Calculated properties

monoclinic Cd₂Hg₂ZnSe₅ [No. 8], (001) biaxial strain, ε = -0.75% by LC-ωPBE -> computed bandgap energy 5.36 eV
monoclinic MgCd₃TeS₂Se [No. 6] by DFT (r2SCAN) -> hole effective mass (harmonic mean over directions) 0.466 m0, highest zone-center phonon frequency of the computed cell 355.8 cm^-1, excess enthalpy over a mechanical mixture of Pm MgCd₃S₃Se and Pm MgCd₃Te₃Se 21.46 meV atom⁻¹
rhombohedral barium metastannate (BaSnO₃) [No. 167] by DFT-PBEsol -> mean atomic volume 14.0 Å3/atom; vs observed: BaSnO3 (Pm-3m): volume = 13.87 Å³/atom (diffraction)
tetragonal ScPtAg [No. 107] by HISS -> mean atomic volume 17.8 Å3/atom
tetragonal SnSi₂ [No. 119] by DFT (r2SCAN) (remark: without LO-TO splitting) -> highest phonon wavenumber at q = 0 (without LO–TO splitting) 444 cm^-1
tetragonal tricesium hexafluoroscandate (Cs₃ScF₆) [No. 87] by DFT-PBEsol -> mean atomic volume 21.4 Å3/atom
In2Te3 [P21/m] by DFT (r2SCAN) (remark: without LO-TO splitting) -> highest phonon wavenumber at q = 0 (without LO–TO splitting) 200 cm^-1
fergusonite LaNbO4 [C2/c], -1.2% biaxial strain in the (001) plane by DFT (r2SCAN) -> static relative permittivity 23.2; vs observed: unstrained LaNbO4 (C2/c): static permittivity = 19.3 (ceramic, at microwave frequency)
rhombohedral LaCo₄Al₃ [No. 166], lattice parameters set to LaPt₄Al₃ values by DFT (r2SCAN) -> nearest-neighbor distance averaged over all atoms 2.562 Å, average distance from the Co site to its first coordination shell 2.698 Å
rhombohedral NiYScSiO₆ [No. 146] by DFT-PBEsol -> net magnetization 0.20 Bohr magnetons per atom
cubic Ru₂Si [No. 225] by DFT (r2SCAN) -> density of states within about 0.2 eV of the Fermi energy 1.047 states/eV per atom, mean Fermi velocity ⟨vF⟩ 5.123 10⁵ m/s
Cu2ZnGeS2Se2 [Fmm2] by DFT (LDA) (remark: doubtful: the gap is so narrow that the bands may be crossed or inverted) -> computed bandgap energy 0.08 eV; vs observed: Cu2ZnGeS2Se2 (alloy, I-4): band gap = 1.69 eV (film, external quantum efficiency edge)
rhombohedral CaSnTe₂ [No. 166] by DFT-PBEsol -> hole effective mass (harmonic mean over directions) 0.226 m0, polycrystalline shear modulus in the Voigt-Reuss-Hill approximation 24.56 GPa, modulus of elasticity (Hill average) 61.89 GPa, elastic stiffness constant C11 72.36 GPa, elastic stiffness constant C12 20.90 GPa
W3Mo [Pm-3n] by DFT-PBEsol -> density of states within about 0.2 eV of the Fermi energy 0.350 states/eV per atom, polycrystalline shear modulus in the Voigt-Reuss-Hill approximation 136.8 GPa, modulus of elasticity (Hill average) 357.7 GPa, elastic stiffness constant C11 615.7 GPa, elastic stiffness constant C12 156.3 GPa, elastic stiffness constant C44 95.41 GPa
CsHHfF6 [P1], on the lattice of TlHHfF6 by hybrid DFT (HSE06) (remark: without LO-TO splitting) -> highest phonon wavenumber at q = 0 (without LO–TO splitting) 1730 cm^-1
orthorhombic CaAu₂GeS₄ [No. 23] by DD-r2SCANH -> computed min. direct gap 2.832 eV
rhombohedral CdMgSSe [No. 160], (0001) biaxial strain, ε = +0.75% by DFT (r2SCAN) -> mean atomic volume 26.0 Å3/atom
NaLaRuH6 [F-43m] by r2SCAN+SOC -> hole effective mass (harmonic mean over directions) 3.402 m0
rhombohedral Ca₂LaNbO₆ [No. 148] by B3LYP+SOC -> computed bandgap energy 5.25 eV
hexagonal K₂CdHgSb₂ [No. 187] by PET-MAD-S 1.6 (machine-learned potential) -> mean atomic volume 34.3 Å3/atom
orthorhombic TiGe [No. 44], lattice parameters set to SnGe values by hybrid DFT (HSE06) -> net magnetization 0.75 Bohr magnetons per atom
SiGe [P3m1] by rVV10+SOC -> mean atomic volume 22.2 Å3/atom
hexagonal lanthanum scandium oxide (LaScO₃) [No. 187] by DFT (LDA) -> computed min. direct gap 1.852 eV; vs observed: LaScO3 (Pnma): band gap = 6.0 eV (onset of optical conductivity)
B19 TiPt [Pmma], +1% biaxial strain in the (001) plane by DFT (LDA) -> density of states within about 0.2 eV of the Fermi energy 1.068 states/eV per atom, mean Fermi velocity ⟨vF⟩ 3.227 10⁵ m/s